Calculated properties

Compound & Space group & System & Functional & Remark & Highest phonon wavenumber at q = 0 (without LO–TO splitting) [1/cm] & experimental value \\
\hline
AgO2Sr & P4/mmm & uniaxial strain ε = +1.6% along [001] & GGA-PBEsol & without LO-TO splitting & 568 & - \\
InS2Sc & P6_3/mmc & (0001) biaxial strain, ε = -3% & N12 & without LO-TO splitting & 387 & - \\
AlInSb2 & Pmmn & - & GGA-PBEsol & without LO-TO splitting & 225 & - \\
laitakarite (Bi4Se3) & - & - & GFN1-xTB (tight binding) & without LO-TO splitting & 190 & - \\
Al3Os4Si & P4/mmm & - & PET-OMat-S (machine-learned potential) & without LO-TO splitting & 359 & - \\
Al3Au2 & P-3m1 & - & LDA & without LO-TO splitting & 289 & - \\
AgAl2LiTe4 & I-4 & - & PET-MAD-S 1.6 (machine-learned potential) & without LO-TO splitting & 329 & - \\
GaSe3Y & P3m1 & - & MACE-MPA-0+D3(BJ) (machine-learned potential) & without LO-TO splitting & 281 & - \\
Cd8S6SeTe & R3m & +2% uniaxial strain along [0001] & r²SCAN & without LO-TO splitting & 287 & - \\
V2Al3 & C2/m & - & HSE & without LO-TO splitting & 380 & - \\
potassium hexafluorobromate & R-3 & - & r²SCAN+D4 & without LO-TO splitting & 564 & highest zone-centre phonon = 566 cm⁻¹ (powder, Raman spectroscopy at room temperature) \\
zinc blende indium(III) phosphide & - & +2% biaxial (110) strain at constant perpendicular cell length & GGA-PBEsol & without LO-TO splitting & 282 & unstrained InP (zincblende, F-43m): highest zone-centre phonon = 308.2 cm⁻¹ (4.2 K, quoted from earlier work) \\
Li2MgSSe3Sn & P1 & - & r²SCAN & without LO-TO splitting & 362 & - \\
AsOSe & I4/mmm & - & HSE & without LO-TO splitting & 407 & - \\
AlBi2Ga & R3m & - & r²SCAN & without LO-TO splitting & 288 & - \\
PdPt & C2/m & - & EAM (force field) & without LO-TO splitting & 208 & - \\